Calculated properties

With DFT (LDA), we obtain for La2Ge2S (No. 166) an average DOS within approximately ±0.2 eV of the Fermi level of 0.354 states/eV per atom.
Calculations on Ti2Ca3O7 (No. 139) with r²SCAN+D3(BJ)-ATM yield a calculated energy band gap of 2.31 eV. Measurements on Ti2Ca3O7 (Cmc21) find a band gap of 3.94 eV (single crystal, 300 K, optical absorption).
With DFT-r2SCAN, we obtain for Ga4ZnAs4S (No. 160) a directionally averaged hole effective mass (harmonic mean) of 0.164 m_0.
With TPSSh, we obtain for InSc2Y3N6 (No. 12) (uniaxially strained by +3.6% along [010], zero transverse strain) a calculated minimum direct band gap of 1.368 eV.
With SevenNet-l3i5+D3(BJ) (machine-learned potential), we obtain for ordered Mg0.75Hg0.25O (No. 156) an E_f of -2.02 eV atom⁻¹.
With DD-PBE0, we obtain for VNbMgO2F8 (No. 8) ([100] axis strained uniaxially by +1.2%) a calculated minimum direct band gap of 7.633 eV.
Calculations on vanadium disilicide (No. 63) (in the TiSi2 lattice) with HSEsol yield a calculated energy band gap of 0.00 eV. Experiment gives unstrained VSi2 (P6222) a band gap of 0 eV (a metal, no gap).
Calculations on TaLa2NaSO5 (No. 7) with MACE-MPA-0+D3(BJ) (machine-learned potential) yield a cell volume per atom of 16.2 A^3/atom.